Simulation summary

Crystal & Space group & Case & Theory & Remark & Result & measured \\
\hline
HfS$_3$ & P2$_1$/m & Cu incorporated on the S sublattice (Cu$_{S}$) (site 1 of 3), 1-in-24 replacement & r2SCAN+D3(BJ) & - & calculated width of the largest electronic gap close to E$_F$ 0.810 eV; calculated E$_{gap}$ (HOMO-LUMO) 0.000 eV & undoped HfS3 (ZrSe3 type, P21/m): optical gap = 2.8 eV (optical absorption) \\
orthorhombic LaTaO$_4$ & - & Te incorporated on the Ta sublattice (Te$_{Ta}$), 12.5% Te doping & r2SCAN+D3(BJ) & - & calculated width of the largest electronic gap close to E$_F$ 2.010 eV; calculated E$_{gap}$ (HOMO-LUMO) 0.652 eV & - \\
Ba2CoSi2O7 & P-421m & Cu substituting for Co, 1 in 4 & HSE & doubtful: the cell isn't fully relaxed & calculated width of the largest electronic gap close to E$_F$ 2.766 eV; calculated E$_{gap}$ (HOMO-LUMO) 2.766 eV; M$_{tot}$ per cell 10 μB; largest atomic spin magnetic moment 2.638 μB & - \\
cubic Hf$_3$N$_4$ & - & Lu incorporated on the Hf sublattice (Lu$_{Hf}$), 1-in-24 replacement & HSE & - & calculated width of the largest electronic gap close to E$_F$ 1.930 eV; calculated E$_{gap}$ (HOMO-LUMO) 0.000 eV & undoped Hf3N4 (cubic (c-Hf3N4), I-43d): band gap = 1.8 eV \\
Ba$_2$ZnO$_3$ & C2/c & - & HSE & - & calculated width of the largest electronic gap close to E$_F$ 4.441 eV; calculated E$_{gap}$ (HOMO-LUMO) 4.441 eV & - \\
Ba$_5$Ta$_4$O$_{15}$ & P$\bar{3}$m1 & Nb incorporated on the Ba sublattice (Nb$_{Ba}$) (site 1 of 3), 1-in-5 replacement & HSE & doubtful: the cell may not be fully relaxed & calculated width of the largest electronic gap close to E$_F$ 2.181 eV; calculated E$_{gap}$ (HOMO-LUMO) 1.756 eV & undoped Ba5Ta4O15 (P-3m1): band gap = 3.98 eV (powder, UV-vis diffuse reflectance) \\
α-CdP$_2$ & - & - & r2SCAN+rVV10 & - & calculated width of the largest electronic gap close to E$_F$ 1.576 eV; calculated E$_{gap}$ (HOMO-LUMO) 1.576 eV & CdP2 (phase not stated): band gap = 1.93 eV (approximate) \\
LiScHf$_2$O$_6$ & R3 & - & RS-DDH & - & calculated width of the largest electronic gap close to E$_F$ 7.087 eV; calculated E$_{gap}$ (HOMO-LUMO) 7.087 eV & - \\
Sc$_5$InGaN$_7$ & R3m & - & HSE & - & calculated width of the largest electronic gap close to E$_F$ 1.369 eV; calculated E$_{gap}$ (HOMO-LUMO) 1.369 eV & - \\
Sc13Cu11B2O26 & P1 & far pair & HSE & - & calculated width of the largest electronic gap close to E$_F$ 1.498 eV; calculated E$_{gap}$ (HOMO-LUMO) 1.179 eV & - \\
NaCuClI & P3m1 & - & DD-RSH-CAM & - & calculated width of the largest electronic gap close to E$_F$ 4.816 eV; calculated E$_{gap}$ (HOMO-LUMO) 4.816 eV & - \\
InAlB$_2$P$_4$ & Pmm2 & Mg incorporated on the In sublattice (Mg$_{In}$), 1-in-4 replacement & HSE & doubtful: the k-points may have missed a band edge, or a crossing of bands & calculated width of the largest electronic gap close to E$_F$ 0.623 eV & - \\
galena (PbS) & - & - & HSE & - & calculated width of the largest electronic gap close to E$_F$ 0.874 eV; calculated E$_{gap}$ (HOMO-LUMO) 0.874 eV & band gap = 0.4 eV (298 K) \\
ScVO4 & Cmcm & - & DSH & - & calculated width of the largest electronic gap close to E$_F$ 6.171 eV; calculated E$_{gap}$ (HOMO-LUMO) 6.171 eV & ScVO4 (I41/amd): optical gap = 3.49 eV (77 K, lowest band of the luminescence excitation spectrum) \\
8H-SiC & - & O incorporated on the C sublattice (O$_{C}$) (site 3 of 4), 12.5% O doping & r2SCAN+D3(BJ) & - & calculated width of the largest electronic gap close to E$_F$ 0.587 eV; calculated E$_{gap}$ (HOMO-LUMO) 0.166 eV & undoped SiC (8H, P63mc): band gap = 2.86 eV (indirect, exciton gap) \\
KH2N & P21212 & neutral N vacancy, 32-atom cell & ωB97X & doubtful: the moment doesn't fit the electron count, so bands are partly filled on this k-mesh & calculated width of the largest electronic gap close to E$_F$ 3.756 eV; calculated E$_{gap}$ (HOMO-LUMO) 0.000 eV; M$_{tot}$ per cell 0.750 μB; largest atomic spin magnetic moment 0.028 μB & - \\
ZnN$_6$ & P1 & - & HSE & - & calculated width of the largest electronic gap close to E$_F$ 5.009 eV; calculated E$_{gap}$ (HOMO-LUMO) 5.009 eV & - \\
P$_4$N$_3$Cl$_{11}$ & R3 & C incorporated on the N sublattice (C$_{N}$), 1-in-6 replacement & HSE & - & calculated width of the largest electronic gap close to E$_F$ 2.348 eV; calculated E$_{gap}$ (HOMO-LUMO) 1.629 eV; M$_{tot}$ per cell 1 μB; largest atomic spin magnetic moment 0.407 μB & - \\
SrScPO & Pmc2$_1$ & S incorporated on the O sublattice (S$_{O}$), 1-in-8 replacement & HSE & - & calculated width of the largest electronic gap close to E$_F$ 2.025 eV; calculated E$_{gap}$ (HOMO-LUMO) 2.025 eV & - \\
monoclinic wolframite ScNbO$_4$ & - & In incorporated on the Nb sublattice (In$_{Nb}$), 1-in-4 replacement & r2SCANh & - & calculated width of the largest electronic gap close to E$_F$ 3.001 eV; calculated E$_{gap}$ (HOMO-LUMO) 1.292 eV; M$_{tot}$ per cell 2 μB; largest atomic spin magnetic moment 0.797 μB & ScNbO4 (P2/c): optical gap = 4.8 eV (from a fit with excitons, not a Tauc plot, at room temperature, by diffuse reflectance, on a powder) \\
CoCNO$_2$H$_5$Cl$_2$ & C2/c & neutral H vacancy (V$_{H}$) (site 2 of 3), cell size N$_{atoms}$ = 48 & LDA+U & doubtful: the moment doesn't fit the electron count, so bands are partly filled on this k-mesh & calculated width of the largest electronic gap close to E$_F$ 2.230 eV; calculated E$_{gap}$ (HOMO-LUMO) 0.000 eV & - \\
In3Ga4AlSb8 & Pm & - & HSE & - & calculated width of the largest electronic gap close to E$_F$ 0.441 eV; calculated E$_{gap}$ (HOMO-LUMO) 0.441 eV & - \\
RbP$_2$H$_3$O$_6$ & P$\bar{1}$ & - & DD-RSH-CAM & - & calculated width of the largest electronic gap close to E$_F$ 9.999 eV; calculated E$_{gap}$ (HOMO-LUMO) 9.999 eV & - \\
Ca$_2$CrPO$_7$ & Cm & neutral Ca vacancy (V$_{Ca}$), cell size N$_{atoms}$ = 33 & HISS & doubtful & calculated width of the largest electronic gap close to E$_F$ 1.677 eV & - \\
Mg$_3$Cd$_2$HgS$_6$ & Cm & neutral Cd vacancy (V$_{Cd}$) (site 2 of 2), cell size N$_{atoms}$ = 36 & DFT-LDA & doubtful: the moment doesn't fit the electron count, so bands are partly filled on this k-mesh & calculated width of the largest electronic gap close to E$_F$ 1.444 eV; calculated E$_{gap}$ (HOMO-LUMO) 0.000 eV & - \\
Cs$_2$AgNbS$_4$ & P$\bar{1}$ & - & r²SCAN & - & calculated width of the largest electronic gap close to E$_F$ 2.522 eV; calculated E$_{gap}$ (HOMO-LUMO) 2.522 eV & - \\
Li$_2$MgSi & F$\bar{4}$3m & - & r²SCAN & - & calculated width of the largest electronic gap close to E$_F$ 0.295 eV; calculated E$_{gap}$ (HOMO-LUMO) 0.295 eV & - \\
Li2BaTiO4 & I-42m & neutral Ti vacancy, 32-atom cell & HSE & doubtful & calculated width of the largest electronic gap close to E$_F$ 2.558 eV & - \\
CoFeNiO4 & Imma & neutral O vacancy (next to 1 Co, 1 Fe and 2 Ni), 28-atom cell & HSE & - & calculated width of the largest electronic gap close to E$_F$ 1.633 eV; calculated E$_{gap}$ (HOMO-LUMO) 1.633 eV; M$_{tot}$ per cell 28 μB; largest atomic spin magnetic moment 3.967 μB & - \\
SrClBr & P4/nmm & neutral Br on the Cl site (Br$_{Cl}$), cell size N$_{atoms}$ = 24 & HISS & - & calculated width of the largest electronic gap close to E$_F$ 5.954 eV; calculated E$_{gap}$ (HOMO-LUMO) 5.954 eV & - \\
wadsleyite (Mg$_2$SiO$_4$) & - & Na incorporated on the Mg sublattice (Na$_{Mg}$) (site 1 of 3), 1-in-8 replacement & HSE & - & calculated width of the largest electronic gap close to E$_F$ 5.961 eV; calculated E$_{gap}$ (HOMO-LUMO) 0.000 eV; M$_{tot}$ per cell 1 μB; largest atomic spin magnetic moment 0.271 μB & undoped Mg2SiO4 (forsterite, Pnma): optical gap = 7.5 eV (single crystal, onset of absorption, possibly excitonic, band gap may be higher, optical transmission) \\
Ca$_6$PtO$_8$ & Fm$\bar{3}$m & - & r²SCAN & - & calculated width of the largest electronic gap close to E$_F$ 2.201 eV; calculated E$_{gap}$ (HOMO-LUMO) 2.201 eV & - \\